Computed values

According to DFT (r2SCAN), Ge substituting for Al (site 1 of 5) in InAl5N6 [P3m1] (20% Ge) has a calculated highest occupied to lowest unoccupied eigenvalue gap of 0.000 eV.
According to DFT (r2SCAN), rhombohedral K4CdAs2 [R-3m, #166] has a volume per atom of 38.4 Å^3/atom. In the lab, it shows a volume of 38.42 Å³/atom (diffraction).
According to DFT-PBEsol, the hcp aluminium (0001) surface (thickness t = 7.0 Å) (remark: doubtful) has a density of electronic states g(E) within roughly 0.2 eV on either side of the Fermi level of 0.304 states/eV per atom.
According to r²SCAN+rVV10, molybdenum-site tantalum in trigonal HfMoSe3Te [P3m1, #156] (1 out of 4) has a density of electronic states g(E) within roughly 0.4 eV on either side of the Fermi level of 0.459 states/eV per atom.
According to PET-OMat-S (machine-learned potential), monoclinic Ge2BiSbTe5 [Cm, #8] has a formation energy of -0.10 eV/atom.
At the DFT (LDA) level, a (111)-oriented surface of Ge (germanium) (film thickness: 16.4 Å, termination: H) shows a surface energy referenced to the bulk and molecular H2 of 0.172 J/m².
At the DFT-PBEsol level, the rutile-type rhodium(IV) oxide (001) surface (thickness t = 6.2 Å) shows an electron affinity of 5.36 eV.
At the DFT-PBE level, a neutral H interstitial in Zr2NbMoN4 [Pmm2] (32-atom cell, from the pure elements) (remark: doubtful: it includes the strain energy of another functional's geometry) shows a defect formation enthalpy ΔH_f of 0.85 eV.
At the DFT-PBEsol level, a sheet of CdH2O2 shows an IP of 4.28 eV.
According to PBE+U, the delafossite InCuO2 (10-10) surface [R-3m, #166] (thickness t = 5.8 Å) has a surface formation energy of 1.33 J/m².
At the r²SCAN+D3(BJ) level, a sheet of WMo2S3Se3 [Cm] (2 layers) shows a conduction-band effective mass of 0.46 mₑ.
According to DFT-PBE, rhombohedral Zr3N2 [R-3c, #167] has a density of electronic states g(E) within roughly 0.4 eV on either side of the Fermi level of 0.467 states/eV per atom.
At the PW91 level, tetragonal Mg4SnPbP4 [I-42m, #121] shows a volume per atom of 21.9 Å^3/atom.
According to PBE+D3(BJ), brucite (MgH2O2) has a conduction-band effective mass of 0.43 mₑ.
At the DFT-PBEsol level, the orthorhombic ScTaB2 (100) surface [Pmn21, #31] (thickness t = 9.4 Å) shows a density of electronic states g(E) within roughly 0.2 eV on either side of the Fermi level of 0.546 states/eV per atom.
At the DFT-PBE level, orthorhombic TiSiO4 (titanium orthosilicate) [Pmn21, #31] shows a conduction-band effective mass of 1.17 mₑ.
At the PET-OMAD-S (machine-learned potential) level, orthorhombic AgHgTeI [Pmma, #51] shows a formation energy of -0.21 eV/atom.
At the DFT-PBE level, the wurtzite boron monophosphide (10-10) surface (thickness t = 11.0 Å) shows an electron affinity of 4.50 eV.
At the rigid-ion Morse (force field) level, SnSiO4 [Cmmm] shows a volume per atom of 10.1 Å^3/atom.
At the PBE+D3 level, a sheet of monoclinic Ge5SiP6 [Cm, #8] (layer count 2) shows an IP of 5.20 eV.
According to TPSS, copper-site silver in cubic YPtCu4 [F-43m, #216] (1 out of 16) has a density of electronic states g(E) within roughly 0.4 eV on either side of the Fermi level of 0.480 states/eV per atom.
According to DFT (r2SCAN), In2AlGaO6 [R3] has a B_0 of 189 GPa.
According to vdW-DF, rhombohedral Rb2LiInCl6 [R-3m, #166] has a volume per atom of 29.0 Å^3/atom.
According to DFT (r2SCAN), monoclinic Cd2Hg3Se2Te3 [Cm, #8] has a formation energy of -0.38 eV/atom.